Computed values

geikielite (magnesium titanate) in R-3, no. 148, Pd incorporated on the Ti sublattice, 1 in 8 by GGA-PBEsol => computed largest Eg near the Fermi energy 2.260 eV, computed ε(lowest unoccupied) − ε(highest occupied) 2.260 eV [expt.: undoped MgTiO3 (R-3): band gap 3.7 eV (298 K)]
Ba2LaTaO6 in C2/m, V substituting for Ta, 1 in 4 by r²SCAN => computed largest Eg near the Fermi energy 2.372 eV, computed ε(lowest unoccupied) − ε(highest occupied) 2.372 eV
alpha-PbO2-type tin dioxide, Au incorporated on the Sn sublattice, 25% Au by WC (remark: doubtful: the moment doesn't fit the electron count, so bands are partly filled on this k-mesh) => computed largest Eg near the Fermi energy 0.274 eV, computed ε(lowest unoccupied) − ε(highest occupied) 0.000 eV [expt.: SnO2 (Pbcn): band gap 3.74 eV (film, optical transmission)]
ordered Mg0.2Cd0.8O in I-4, no. 82, N incorporated on the O sublattice (next to 4 Cd), 1 in 20 by r²SCANh => computed largest Eg near the Fermi energy 0.581 eV, computed ε(lowest unoccupied) − ε(highest occupied) 0.581 eV, total spin magnetic moment of the cell 1 μ_B, largest single-site spin moment (m_max) 0.521 μ_B
CuCsS4 in P212121, no. 19, Ag incorporated on the Cu sublattice, 12.5% Ag by HSE => computed largest Eg near the Fermi energy 2.893 eV, computed ε(lowest unoccupied) − ε(highest occupied) 2.893 eV
AlIn4P3As2 in Imm2, no. 44, neutral P-site vacancy (next to 2 Al and 2 In), 30-atom cell by LDA => computed largest Eg near the Fermi energy 0.318 eV, computed ε(lowest unoccupied) − ε(highest occupied) 0.000 eV
Mg5Ni3O8 in R-3m, neutral Mg vacancy (site 2 of 3), 32-atom cell by vdW-DF-C09 (remark: doubtful: the moment doesn't fit the electron count, so bands are partly filled on this k-mesh) => computed largest Eg near the Fermi energy 0.569 eV, computed ε(lowest unoccupied) − ε(highest occupied) 0.000 eV
chalcopyrite magnesium germanium arsenide by HSE => computed largest Eg near the Fermi energy 1.511 eV, computed ε(lowest unoccupied) − ε(highest occupied) 1.511 eV
SnMgPAs in I212121, no. 24, S incorporated on the As sublattice, 1 in 8 by HSE => computed largest Eg near the Fermi energy 1.236 eV, computed ε(lowest unoccupied) − ε(highest occupied) 0.000 eV
MgCd3Te4 in Amm2, Cu substituting for Cd (site 1 of 2), 1 in 12 by HSE => computed largest Eg near the Fermi energy 1.635 eV, computed ε(lowest unoccupied) − ε(highest occupied) 0.000 eV
chalcopyrite ZnGeP2 in I-42d, Pd substituting for Ge, 1 in 8 by HSE => computed largest Eg near the Fermi energy 0.984 eV, computed ε(lowest unoccupied) − ε(highest occupied) 0.000 eV [expt.: undoped ZnGeP2 (chalcopyrite, I-42d): band gap 2.2 eV (0 K, direct)]
Ag2Ba2Se3 in P-1, no. 2, Ni incorporated on the Ag sublattice (site 2 of 2), 1 in 8 by HSE12 => computed largest Eg near the Fermi energy 2.189 eV, computed ε(lowest unoccupied) − ε(highest occupied) 2.189 eV, total spin magnetic moment of the cell 1 μ_B, largest single-site spin moment (m_max) 0.993 μ_B